crystal, symmetry, system, method, remark, volume [Å^3/atom], experiment
monoclinic NbOBr₂I, C2/m, -, SevenNet-l3i5+D3(BJ) (machine-learned potential), -, 27.5, -
trigonal Ga₂AlN₂As, P3m1, -, DFT (r2SCAN), -, 14.3, -
Ca2FeO3, Immm, -, DFT (r2SCAN), not the ground state, 12.4, -
orthorhombic PtGe₂, Pnnm, -2% (001) biaxial strain, hybrid DFT (HSE06), -, 17.3, unstrained PtGe2 (Pnnm): volume 17.39 Å³/atom (diffraction)
hexagonal ZnMoN₂, P6₃mc, -, hybrid DFT (HSE06), -, 10.4, -
LiMgPdSn-type MnFeCoSi, -, -, MACE-MPA-0 (machine-learned potential), -, 10.9, -
cubic MgLuCu₂, Fm3̄m, -, hybrid DFT (HSE06), -, 17.9, -
cubic MgHf₃C₄, Pm3̄m, -, DFT-PBEsol, -, 12.2, -
orthorhombic AgAuCuZn, Pmmm, -, rev-vdW-DF2, -, 15.1, -
trigonal In₂Se, P3̄m1, -, DFT (r2SCAN), -, 27.5, -
Ba3TiSn2O9, P-3m1, -, r²SCAN-L, -, 13.7, -
tetragonal KRbRuO₂Cl₄, I4̄m2, -, vdW-DF-cx, -, 24.3, -
monoclinic ordered InSe₀.₇₅S₀.₂₅, Pm, -, SevenNet-0+D3(BJ) (machine-learned potential), -, 29.0, -
cubic Cd₇Sn, Fm3̄m, -, rVV10, -, 24.1, -
monoclinic TaTiGe₂, P2/m, -, DFT-PBEsol, -, 16.0, -
NaCl-type CdS, -, uniaxially strained by +1.5% along [001], mBEEF, -, 20.8, unstrained CdS (F-43m): volume 24.81 Å³/atom (diffraction)
tetragonal BeSe, P4₂/mnm, uniaxially strained by +2% along [001], PBEsol0, -, 17.7, -
orthorhombic LaAgPt₂Tl₂, Cccm, -, mBEEF, -, 21.8, -
chalcopyrite AgGaTe₂, -, uniaxially strained by -1.5% along [110], MACE-MPA-0 (machine-learned potential), -, 31.6, unstrained AgGaTe2 (I-42d): volume 29.51 Å³/atom (diffraction)
trigonal AlPSnS, P3m1, -, rVV10, -, 25.0, -
W2Ta2C3, C2/m, -, PET-OMat-S (machine-learned potential), -, 12.0, -
RbVSe2, I-4m2, -, DFT (r2SCAN), -, 28.6, -
orthorhombic ordered LaP₀.₇₅Sb₀.₂₅, Cmmm, -, DFT-PBEsol, -, 28.3, -
Li2AgPSeS3, Cm, -, DFT-PBEsol, -, 20.1, -